- Sr(N3)2 [Fddd]: B3LYP formation energy per atom -0.07 eV/atom; vs measured: formation enthalpy = 8.8 kJ/mol, or 0.013 eV/atom (298 K)
- Fe2Ge3 [P-4c2]: r²SCAN+rVV10 formation energy per atom 0.07 eV/atom
- Rh2Si [Pnma], r2SCAN-optimized structure: RPA formation energy per atom -0.67 eV/atom
- CsBiGeS4 [P21/c]: rVV10 formation energy per atom -0.71 eV/atom
- CsTmZnTe3 [Cmcm]: DFT-PBEsol formation energy per atom -1.06 eV/atom
- KCu4AsS4 [P2_1]: DFT-r2SCAN formation energy per atom -0.47 eV/atom
- spinel Er2CdS4: revTPSS formation energy per atom -1.71 eV/atom
- orthorhombic CrAs: BEEF-vdW formation energy per atom -0.18 eV/atom
- ZrPt [Cmcm]: RPBE formation energy per atom -1.10 eV/atom; vs measured: formation enthalpy = -190 kJ/mol
- zinc-blende CuI: BLYP formation energy per atom -0.21 eV/atom; vs measured: formation enthalpy = -67.8 kJ/mol (marshite, 298 K)
- α-Zn3P2 [P4_2/nmc]: PET-OMATPES (a learned potential that was trained on r²SCAN), at its own relaxed structure and not DFT's formation energy per atom -0.28 eV/atom; vs measured: formation enthalpy = -159 kJ/mol (tetragonal, 298 K)
- LiClO4 [Pnma]: r²SCAN0 formation energy per atom -0.62 eV/atom; vs measured: formation enthalpy = -384 kJ/mol (orthorhombic, 298 K)
- Zn2MoO4(SeO3) [P2_1]: rev-vdW-DF2 formation energy per atom -1.57 eV/atom
- B2 RhAl [Pm-3m]: optB88-vdW formation energy per atom -1.08 eV/atom; vs measured: formation enthalpy = -212.7 kJ/mol (powder, direct synthesis calorimetry)
- skutterudite LaRu4Sb12: DFT-PBEsol formation energy per atom -0.37 eV/atom
- LaTi2Al20 [Fd-3m]: DFT-HSE06 formation energy per atom -0.28 eV/atom
- bixbyite Gd2O3: r²SCAN0 formation energy per atom -3.73 eV/atom; vs measured: formation enthalpy = -1826.9 kJ/mol (298.15 K)
- CsCl-type LuPd: LAK formation energy per atom -0.81 eV/atom
- pyrite-type OsTe2: B3LYP formation energy per atom -0.11 eV/atom
- α-Fe2SiO4: PBE+U formation energy per atom -2.23 eV/atom; vs measured: formation enthalpy = -343.7 kcal/mol (298 K)
- BaCuSeF [P4/nmm]: SCAN formation energy per atom -2.24 eV/atom
- V2GeC [P63/mmc]: DFT-PBEsol formation energy per atom -0.58 eV/atom
- Ba2BiInS5 [Cmc2_1]: r²SCAN+rVV10 formation energy per atom -1.52 eV/atom
- CuAl2-type FeGe2: HSE06+D3 formation energy per atom -0.02 eV/atom